DFT results

According to rev-vdW-DF2, 1T-hafnium disulfide ((0001) biaxial strain, ε = +1.5%) (remark: without LO-TO splitting) has a highest Γ-point phonon frequency of 318 1/cm. As measured, unstrained HfS2 (P-3m1) has a highest zone-centre phonon of 336 cm⁻¹ (single crystal, Raman scattering).

According to LDA, RbNaZnS2 (space group C2/c, no. 15) has a calculated smallest direct gap of 2.256 eV.

At the MACE-MPA-0 (machine-learned potential) level, AgZnAsO4 (space group I-4, no. 82) shows a G_VRH of 20.14 GPa, a polycrystalline Young's modulus (Hill) of 53.35 GPa, an elastic constant C11 of 77.54 GPa, an elastic constant C12 of 46.55 GPa, an elastic constant C13 of 38.67 GPa and an elastic constant C33 of 60.04 GPa.

At the PBEsol level, TiMoPt2Al4 (space group Pmmm, no. 47) (remark: without LO-TO splitting) shows a highest Γ-point phonon frequency of 398 1/cm.

At the rev-vdW-DF2 level, Ca2CuIn (space group P4/mmm, no. 123) (remark: doubtful: it includes the strain energy of another functional's geometry) shows an E_f of -0.29 eV/atom.

At the r2SCAN level, ordered Ga0.5Al0.5Sb (space group Pmm2, no. 25) shows a cell volume per atom of 29.2 Å^3/atom.

According to EAM (force field), Ni4CuAgAl2 (space group Cmmm, no. 65) (remark: doubtful: it relaxed to a cell whose proportions differ from the given one's by over 8%) has a G_VRH of 26.37 GPa, a polycrystalline Young's modulus (Hill) of 72.37 GPa, a highest Γ-point phonon frequency of the simulation cell of 311.9 1/cm, a VRH Poisson's ratio of 0.372, a polycrystalline longitudinal elastic wave velocity v_l of 4.301 km s⁻¹ and a transverse wave speed c_T in a polycrystalline solid of 1.941 km s⁻¹.

According to MACE-MPA-0 (machine-learned potential), AlB2-type zirconium diboride (applied [11-20]–[1-100] shear of +2.25%) (remark: without LO-TO splitting) has a highest Γ-point phonon frequency of 742 1/cm.